With MACE-MPA-0 (machine-learned potential), we obtain for gold gallium telluride (AuGaTe₂) (R3m) a polycrystalline shear modulus in the Voigt-Reuss-Hill approximation of 10.12 GPa, an E_VRH of 27.77 GPa, an elastic stiffness constant C11 of 51.53 GPa, an elastic stiffness constant C12 of 31.33 GPa, an elastic stiffness constant C13 of 24.55 GPa and an elastic stiffness constant C33 of 62.64 GPa.
With MACE-MPA-0 (machine-learned potential), we obtain for MgCd2Se2S (P21) a polycrystalline shear modulus in the Voigt-Reuss-Hill approximation of 15.17 GPa, an E_VRH of 40.86 GPa, a frequency of the highest optical mode at Γ in the computed cell of 300.4 cm-1, a mixing energy relative to Cd₃Se₂S and Mg₃Se₂S in the Cmc21 structure of 5.858 meV/atom, a Hill-averaged Poisson ratio of 0.346 and a v_L (polycrystal) of 3.844 km/s.
Calculations on CoNiCu (I4mm) with EAM (force field) yield a polycrystalline shear modulus in the Voigt-Reuss-Hill approximation of 70.78 GPa, an E_VRH of 184.6 GPa, an elastic stiffness constant C11 of 278.8 GPa, an elastic stiffness constant C12 of 64.73 GPa, an elastic stiffness constant C13 of 129.8 GPa and an elastic stiffness constant C33 of 207.5 GPa.
Calculations on In3GaP4 (Amm2) with r²SCAN+D3(BJ) yield a polycrystalline shear modulus in the Voigt-Reuss-Hill approximation of 38.55 GPa, an E_VRH of 98.85 GPa, a Hill-averaged Poisson ratio of 0.282, a theoretical Vickers hardness (H_v, empirical model) of 5.821 GPa, a v_L (polycrystal) of 5.225 km/s and a transverse sound velocity v_t of the polycrystalline aggregate of 2.879 km/s.
With GGA-PBEsol, we obtain for GeSi3C3Sn (Cm) (remark: doubtful) a polycrystalline shear modulus in the Voigt-Reuss-Hill approximation of 104.3 GPa, an E_VRH of 254.0 GPa, a Hill-averaged Poisson ratio of 0.217, a theoretical Vickers hardness (H_v, empirical model) of 15.76 GPa, a v_L (polycrystal) of 7.858 km/s and a transverse sound velocity v_t of the polycrystalline aggregate of 4.723 km/s.
With PET-OMat-S (machine-learned potential), we obtain for LaEuVPO₈ (I-4m2) a polycrystalline shear modulus in the Voigt-Reuss-Hill approximation of 34.33 GPa, an E_VRH of 92.03 GPa, an elastic stiffness constant C11 of 167.4 GPa, an elastic stiffness constant C12 of 25.38 GPa, an elastic stiffness constant C13 of 63.46 GPa and an elastic stiffness constant C33 of 263.2 GPa.
Calculations on epsilon-In₂S₃ with WC yield a polycrystalline shear modulus in the Voigt-Reuss-Hill approximation of 23.84 GPa, an E_VRH of 64.89 GPa, an elastic stiffness constant C11 of 124.7 GPa, an elastic stiffness constant C12 of 72.24 GPa, an elastic stiffness constant C13 of 52.36 GPa and an elastic stiffness constant C33 of 105.3 GPa.
In the lab, SnTe (Fm-3m) shows a shear modulus of 19.7 GPa (ultrasonic pulse echo), a Young's modulus of 51.2 GPa (ultrasonic pulse echo), a C11 of 112.5 GPa (298 K), a C12 of 2.1 GPa (cubic, 293 K), a C44 of 11.72 GPa (298 K) and a Poisson's ratio of 0.267 (isotropic average of measured elastic constants). Calculations on rock-salt SnTe (Fm-3m) with GGA-PBEsol (remark: doubtful) yield a polycrystalline shear modulus in the Voigt-Reuss-Hill approximation of 31.79 GPa, an E_VRH of 78.11 GPa, an elastic stiffness constant C11 of 140.5 GPa, an elastic stiffness constant C12 of 1.75 GPa, an elastic stiffness constant C44 of 17.70 GPa and a Hill-averaged Poisson ratio of 0.229.